crystal; space group; case; theory; remark; result; experiment
Ti5WV4; P4/mmm; at 4 GPa; optB86b-vdW; -; electronic density of states near the Fermi level (within about 0.2 eV) 2.046 states/eV per atom; -
AlPO4; Cmcm, #63; -; GW (G0W0@r2SCAN); -; calculated smallest valence-to-conduction band gap at the same k-point 8.704 eV; -
tetragonal BaCoS2; P4/nmm; -; DFT-r2SCAN; -; magnetic moment per atom 0.55 μ_B/atom; -
GdMnRuGe2; I-4m2; -; DFT-PBEsol; -; "electronic density of states near the Fermi level (within about 0.2 eV) 0.360 states/eV per atom; spin polarization near EF -30.91 %; max. atomic spin moment ms 6.823 μ_B"; -
HfZrSiO6; I4mm; -; DFT-r2SCAN; -; direction-averaged hole mass mh (harmonic mean) 1.022 m₀; -
potassium thallium bromide (KTlBr2); R-3m, #166; -; N12; -; "elastic constant C13 12.34 GPa; elastic constant C33 21.02 GPa; elastic constant C44 11.14 GPa; polycrystalline Poisson's ratio ν (Hill average) 0.295; longitudinal wave velocity of the polycrystalline aggregate 2.349 km/s; polycrystalline shear wave velocity 1.267 km/s"; -
SrCaLa2Ag2Se6; Pm, #6; -; DFT-PBEsol; -; calculated energy band gap 1.05 eV; -
iron telluride (FeTe); Fm-3m, #225; -; PET-OMat-S (machine-learned potential); not the ground state; volume per atom 20.1 Å3/atom; FeTe (P63/mmc): volume 17.67 Å³/atom (diffraction)